DFT results

Formula & Space group & Case & Functional & Remark & Result & measured \\
\hline
beta-silicon nitride & P6₃/m, hexagonal & - & GFN1-xTB (tight binding) & - & volume 11.3 A^3/atom & volume = 10.40 Å³/atom (295 K, diffraction) \\
Ag₅InF₈ & I4̄, tetragonal & - & PBEsol & - & unit-cell parameter a 7.104 angstrom; cell length c 7.252 angstrom; density 7.315 g/cm³; ⟨d_NN⟩ 2.273 angstrom & - \\
Cd₂Zn₂SeTe₃ & P4̄m2, tetragonal & - & Stillinger-Weber (force field) & - & elastic tensor component C44 28.41 GPa; ν_VRH 0.309; speed of sound (longitudinal, polycrystalline) 3.791 km/s; transverse wave speed c_T in a polycrystalline solid 1.994 km/s; θ_D from elastic constants 214.7 K & - \\
LiSnP & P6₃mc, hexagonal & - & PET-OMAD-S (machine-learned potential) & doubtful: it relaxed to a cell whose proportions differ from the given one's by over 8% & elastic tensor component C11 67.76 GPa; elastic tensor component C12 80.05 GPa; elastic tensor component C13 13.03 GPa; elastic tensor component C33 102.4 GPa; elastic tensor component C44 14.55 GPa & - \\
HfPtCuZn & F4̄3m, cubic & with the lattice vectors of TaPtCuZn & GAM & - & lowest Γ-point phonon frequency excluding acoustic modes (imaginary reported as negative) 131.6 1/cm & - \\
NaLaSe₂ & P3̄m1, trigonal & - & PBEsol & - & lowest Γ-point phonon frequency excluding acoustic modes (imaginary reported as negative) 77.91 1/cm; relative permittivity ε_r (electronic contribution, averaged over directions) 5.962; lattice thermal conductivity at room temperature, averaged over x, y and z 2.008 W/m·K; phonon thermal conductivity perpendicular to the c-axis at room temperature 2.568 W/m·K; lattice contribution to the c-axis thermal conductivity at room temperature 0.888 W/m·K; directionally averaged lattice thermal conductivity at room temperature without isotope scattering 2.021 W/m·K & - \\
LaNi₂P₂ & I4/mmm, tetragonal & - & HSE06 & - & calculated bandgap energy 0.00 eV & band gap = 0 eV (a metal, no gap) \\
coesite (silica) & - & -1% (010) biaxial strain & r2SCAN & - & distance from Si to its farthest first-shell neighbor 1.624 angstrom; strain perpendicular to the (010) plane 0.452 % & - \\